Pt2Ni3In4 [P3m1, No. 156] by DFT (PBEsol) → single-crystal elastic constant C33 230.5 GPa, single-crystal elastic constant C44 45.51 GPa, Poisson's ratio ν_H in the Hill approximation 0.362, isotropic aggregate V_P 4.052 km/s, polycrystalline shear wave velocity 1.887 km/s, Debye temperature from elastic wave velocities 244.8 K
NaLiZnS2 [P3m1], +1.5% biaxial strain in the (0001) plane, other dimensions held by TASK → electron effective mass 0.29 mₑ
ordered Sr0.5Ca0.5Ni2F6 [C2/m, No. 12], -1% equibiaxial strain in (001) by hybrid DFT (HSE06) → computed energy band gap 6.34 eV
MgBi2N [P6_3/mmc, No. 194] by hybrid DFT (HSE06) (remark: doubtful: it includes the strain energy of another functional's geometry) → E_form 0.64 eV/atom
MgPt2Ni [P4/mmm, No. 123], nonmagnetic calculation by DFT (r2SCAN) → electronic density of states near the Fermi level (within about 0.4 eV) 0.909 states/eV per atom, ΔE relative to the ferromagnetic (FM) start 118.8 meV per Ni atom
ordered CuIn0.5Al0.5S1.5Te0.25Se0.25 [P1, No. 1], external pressure of 0.5 GPa by DFT (PBEsol) → electron effective mass 0.12 mₑ
PdIn2Br4Cl2 [I4/mmm, No. 139], uniaxially strained by -1.5% along [001] by DFT (r2SCAN) → strain energy 0.353 meV/atom, applied uniaxial stress (σ > 0 for tension) -0.218 GPa
ordered Sr0.8Ca0.2S [I4/mmm, No. 139] by TASK → hole conductivity effective mass (directional harmonic mean) 0.650 mₑ
La2NiCuSi4 [Amm2, No. 38], -2.4% equibiaxial strain in (001) by DFT (PBEsol) → mean atomic volume 17.3 Å3/atom
Co6PtNi2 [P-3m1, No. 164] by PET-OMat-S (machine-learned potential) → polycrystalline shear modulus in the Voigt-Reuss-Hill approximation 101.1 GPa, Hill Young's modulus E_H 255.1 GPa, single-crystal elastic constant C11 351.0 GPa, single-crystal elastic constant C12 114.8 GPa, single-crystal elastic constant C13 80.39 GPa, single-crystal elastic constant C33 354.4 GPa
1T-PtTe2, -2% equibiaxial strain in (0001) by revTPSS (remark: doubtful: it relaxed to a cell whose proportions differ from the given one's by over 8%) → mean atomic volume 24.5 Å3/atom; vs measured: unstrained PtTe2 (P-3m1): volume 24.43 Å³/atom (diffraction)
NiBr2 [Pa-3, No. 205] by PET-OMat-S (machine-learned potential) (remark: not the ground state) → B_0 52 GPa; vs measured: NiBr2 (R-3m): bulk modulus 26.8 GPa
ordered GeMgS0.5Te1.5 [P4/mmm, No. 123] by SevenNet-0 (machine-learned potential) → single-crystal elastic constant C44 20.85 GPa, Poisson's ratio ν_H in the Hill approximation 0.256, isotropic aggregate V_P 4.267 km/s, polycrystalline shear wave velocity 2.443 km/s, Debye temperature from elastic wave velocities 274.6 K
CsMnOSe [P4/nmm, No. 129] by BEEF-vdW (remark: not the ground state) → E_form -0.50 eV/atom
Hf3TeS5 [P31m] by PET-OMAD-S+D3(BJ) (machine-learned potential) → E_form -1.55 eV/atom
CuSiO3 [Pmma, No. 51] by rev-vdW-DF2 (remark: not the ground state) → mean atomic volume 11.6 Å3/atom; vs measured: CuSiO3 (R-3): volume 15.50 Å³/atom (diffraction)
cubic CaVO3 [Pm-3m], on the lattice of SrVO3 by DFT-LDA (remark: doubtful) → net magnetization 0.05 μB per atom
FePbTeO6 [P312, No. 149] by PET-OMat-S (machine-learned potential) (remark: doubtful: it relaxed to a cell whose proportions differ from the given one's by over 8%) → B_0 90 GPa
TaB2 [R-3m] by OFR2 (remark: doubtful: it includes the strain energy of another functional's geometry) → E_form -0.67 eV/atom; vs measured: TaB2 (P6/mmm): formation enthalpy -188.7 kJ/mol (298 K, fluorine bomb calorimetry)
CrRh5 [P4/mmm], -2.4% uniaxial strain along [100] by MS-B86bl → mean atomic volume 13.1 Å3/atom
Co2Au5Si [Pbam] by DFT (r2SCAN) → computed energy band gap 0.00 eV
Pt5Al6 [Immm, No. 71], using the Ni5Al6 cell parameters by DFT (r2SCAN) → mean distance to the closest neighbouring atom 2.427 Å, mean distance between the Pt site and its first-shell neighbors 2.616 Å
Hf3Ru [Pm-3n, No. 223] by DFT (PBEsol) → electronic density of states near the Fermi level (within about 0.2 eV) 1.162 states/eV per atom
AgLi2LaBi2 [P-3m1, No. 164] by DFT (r2SCAN) → computed energy band gap 0.32 eV
C4H9Cl2F3O3PSSb [P21/c] by HISS+SOC → electron effective mass 3.26 mₑ
AgAu2Al3In [Amm2, No. 38], using the AgCu2Al3In cell parameters by DFT-LDA → electronic density of states near the Fermi level (within about 0.4 eV) 0.353 states/eV per atom
β-InSe by PET-MAD-S 1.6+D3(BJ) (machine-learned potential) → mean atomic volume 29.4 Å3/atom
Ta2Ni2Au [P4/mbm] by EAM (force field) → polycrystalline shear modulus in the Voigt-Reuss-Hill approximation 69.28 GPa, Hill Young's modulus E_H 187.8 GPa, single-crystal elastic constant C11 304.6 GPa, single-crystal elastic constant C12 169.8 GPa, single-crystal elastic constant C13 188.1 GPa, single-crystal elastic constant C33 252.6 GPa
RuIrNi3Al5 [P1, No. 1] by DFT (PBEsol) → electronic density of states near the Fermi level (within about 0.4 eV) 0.541 states/eV per atom
MgNiPt3S5O3 [Cm, No. 8] by DFT (r2SCAN) → electronic density of states near the Fermi level (within about 0.4 eV) 0.392 states/eV per atom
InB5P3As3 [Cm, No. 8], shear strain of +4.5% between the [100] and [010] directions by BEEF-vdW → electronic density of states near the Fermi level (within about 0.4 eV) 0.123 states/eV per atom, strain energy 7.592 meV/atom, shear stress τ 3.619 GPa
Ti3Ru2Al [P4/mmm, No. 123] by DFT (r2SCAN) → single-crystal elastic constant C33 210.5 GPa, single-crystal elastic constant C44 102.9 GPa, Poisson's ratio ν_H in the Hill approximation 0.297, isotropic aggregate V_P 6.515 km/s, polycrystalline shear wave velocity 3.502 km/s, Debye temperature from elastic wave velocities 473.2 K